According to r2SCAN with independent particles and HSE06's gap, where absorption reaches 1 per μm, boron carbide (B4C) (Cm) (single point on the r2SCAN geometry) (remark: by direct transitions alone, 0.69 eV above the indirect gap) has a calculated optical (excitonic) gap of 4.49 eV. As measured, B4C (R-3m) has a band gap of 2.09 eV (optical measurements). At the revPBE level, beta-lead dioxide shows a lattice constant a of 5.138 Å and a lattice parameter c of 3.446 Å. Measurements on it find a = 4.93, c = 3.37 Å (rutile). At the rev-vdW-DF2 level, Ru3Sn7 (Im-3m) shows a formation enthalpy of -0.2 eV per atom. According to B3LYP, BiO(IO3) (Pca21) has a lattice constant a of 5.812 Å, a b-axis lattice constant of 11.418 Å and a lattice parameter c of 5.891 Å. As measured, it has a = 5.658, b = 11.039, c = 5.748 Å (296 K, diffraction, on the paper's own axes). At the rVV10 level, filled skutterudite Fe4LaSb12 shows a net magnetic moment μ of 0.1 Bohr magnetons per atom. According to r2SCAN+D3, oldhamite (calcium sulfide) (remark: without LO-TO splitting) has a highest Γ-point phonon frequency of 237 cm⁻¹. In experiments on CaS (Fm-3m), the highest zone-centre phonon is 232 cm⁻¹ (infrared spectroscopy). According to HSE06+D3, lithium trivanadate (LiV3O8) (P21/m) has a NAC-corrected ω_max at Γ of 1126 cm⁻¹. According to r2SCAN, MnB4 (P21/c) has a Young's modulus (isotropic average) of 599 GPa, a Poisson's ratio (polycrystalline average) of 0.141, an elastic constant C11 of 554 GPa, an elastic constant C12 of 82.3 GPa, an elastic constant C13 of 105 GPa and an elastic constant C33 of 533 GPa. According to RPBE, hexagonal lanthanum oxysulfide has a lattice constant a of 4.101 Å and a lattice parameter c of 7.028 Å. In the lab, it shows a = 4.052 Å (powder XRD). At the HSEsol level, Re2P (Pnma) shows an isotropic shear modulus of 223 GPa, a Young's modulus (isotropic average) of 554 GPa, a Poisson's ratio (polycrystalline average) of 0.240, an elastic constant C11 of 755 GPa, an elastic constant C12 of 234 GPa and an elastic constant C13 of 227 GPa. According to r2SCANh, chalcopyrite CdSiAs2 (I-42d) has a calculated energy gap of 1.6 eV. Measurements on it find a band gap of 1.6 eV (chalcopyrite, 298 K). At the HSEsol level, fluorite CdF2 (Fm-3m) shows a lattice constant a of 5.345 Å. In experiments on it, a = 5.41 Å (CaF2 type). According to optB86b-vdW, Co3O4 (Fd-3m) has a lattice constant a of 8.050 Å. Experiment gives Co3O4 (Fd-3m) a = 8.084 Å (spinel). At the HISS level, demicheleite-(Cl) (BiSCl) (Pnma) (on the r2SCAN+rVV10 structure) shows a calculated smallest valence-to-conduction band separation at the same k-point of 2.93 eV. In experiments on BiSCl (Pnma), the band gap is 1.89 eV (SbSI type). At the AM05 level, NaCl-type thulium arsenide shows a formation enthalpy of -1.5 eV per atom. When it is measured, the formation enthalpy is -72.8 kcal/mol, or -1.58 eV/atom (NaCl structure). According to r2SCAN+rVV10, chromium(II) chloride (CrCl2) (Pnnm) has a calculated energy gap of 1.3 eV.